Calculated properties

As measured, GeHfTe4 (Cmc21) has an optical gap of 0.6 eV (assuming an indirect gap, at room temperature, from a Tauc plot of absorption).
Q: What does DFT-HSE06 give for GeHfTe4 (space group Cmc2_1, orthorhombic)?
A: The calculated band gap is 0.82 eV.

Q: What does DFT-r2SCAN give for ScPd3Sn intermetallic (space group Cmcm, orthorhombic)?
A: The atomic volume is 16.9 A^3/atom.

In experiments on Y2Si2O7 (C2/m), the volume is 12.92 Å³/atom (280 K, diffraction).
Q: What does DFT-r2SCAN give for β-YPS (space group C2/m, monoclinic)?
A: The atomic volume is 13.0 A^3/atom.

Task: estimate the DFT-r2SCAN result for Y2RhSi (space group Amm2).
Answer: 300 K resistivity of 8-nm-wide square nanowires calculated with the r²SCAN functional 73.6 uOhm cm

Task: estimate the DFT-r2SCAN result for AsO3Sc (space group R3m, rhombohedral).
Answer: hydrostatic piezoelectric strain constant 4.29 pC/N, minimum principal strain per unit electric field along the polar axis 1.3 pC/N, maximum shear-mode piezoelectric charge coefficient 27.6 pC/N and maximum thickness-shear mode (TSM) coupling k² 15.7 %

Task: estimate the r²SCAN+U result for the (10-11) facet of delafossite CuO2Rh.
Answer: E_surf 1.69 J m-2

Q: What does r²SCAN+rVV10 give for the (001) facet of Nb8Mo intermetallic (space group Fmmm, orthorhombic)?
A: The vacuum work function is 4.65 eV.

Task: estimate the DFT-r2SCAN result for Ti3Sn (space group Cmcm).
Answer: bulk elastic modulus 110 GPa